{"compound": "LiRuO3", "space_group": "P21/c", "method": "DFT-PBEsol", "mean distance between the lithium site and the 5 closest atoms [angstrom]": 2.111}
{"compound": "TiRhCoZn", "space_group": "F-43m", "method": "DFT (r2SCAN)", "mass per unit volume [g/cm3]": 8.845, "average nearest-neighbor distance [angstrom]": 2.560, "unit cell dimension a [angstrom]": 5.912, "mean distance between the zinc site and the 8 closest atoms [angstrom]": 2.560}
{"compound": "TiSHCl", "space_group": "R3m", "method": "rev-vdW-DF2", "shear modulus (VRH average) [GPa]": 30.36, "polycrystalline Young's modulus (Hill) [GPa]": 76.04, "elastic constant C11 [GPa]": 193.7, "elastic constant C12 [GPa]": 56.73, "elastic constant C13 [GPa]": 9.13}
{"compound": "SrCa₄Ag₅", "space_group": "P4/mmm", "method": "hybrid DFT (HSE06)", "electronic DOS in a window of about ±0.2 eV centered on the Fermi energy [states/eV per atom]": 0.622}
{"compound": "Ag₄Au₄Al", "space_group": "Cm", "system": "biaxial ε∥ = +2%, (001) plane", "method": "DFT-PBEsol", "average volume per atom [Å3/atom]": 16.7}
{"compound": "CdZn₅S₆", "space_group": "R3", "system": "uniaxial [112̄0] strain of +4.5%", "method": "DFT-PBEsol", "me* [m_0]": 0.16}
{"compound": "RbGaBr₆", "space_group": "P1", "method": "GW (G0W0@r2SCAN)", "calculated direct gap Eg,dir [eV]": 5.147}
{"compound": "Ga5As2Sb3", "space_group": "R3m", "method": "DFT (r2SCAN)", "electronic DOS in a window of about ±0.2 eV centered on the Fermi energy [states/eV per atom]": 0.023}
{"compound": "Y₂Pt₅Si₂", "space_group": "P4/mmm", "method": "DFT-PBEsol", "unit cell dimension a [angstrom]": 4.115, "unit cell dimension c [angstrom]": 8.927, "mass per unit volume [g/cm3]": 13.29, "average nearest-neighbor distance [angstrom]": 2.576}
{"compound": "mercury(II) oxide", "space_group": "P6₃mc", "method": "DFT (r2SCAN)", "average volume per atom [Å3/atom]": 17.1, "experimental value": "HgO (Imm2): volume = 16.13 Å³/atom (diffraction)"}
{"compound": "W₂CrSe₄Te₂", "space_group": "P3m1", "method": "rev-vdW-DF2", "calculated direct gap Eg,dir [eV]": 0.676}
{"compound": "copper cadmium tin selenide", "space_group": "Pmm2", "system": "under +4.5% shear between [001] and [010]", "method": "DFT (r2SCAN)", "average nearest-neighbor distance [angstrom]": 2.452, "shortest center-to-vertex distance in the Se coordination polyhedron [angstrom]": 2.389, "longest Se bond length in the first coordination shell [angstrom]": 2.726}